Calculated properties

Crystal  Symmetry  System  Theory  Result  measured
HfPtSi  F-43m  (111) in-plane biaxial strain of +1.5%  GGA-PBEsol  volume 18.8 Å³/atom  unstrained HfPtSi (Pnma): volume = 15.91 Å³/atom (diffraction)
HfTiC  Cmmm  -  GGA-PBEsol  phonon-limited resistivity at 300 K 24.7 μΩ cm  -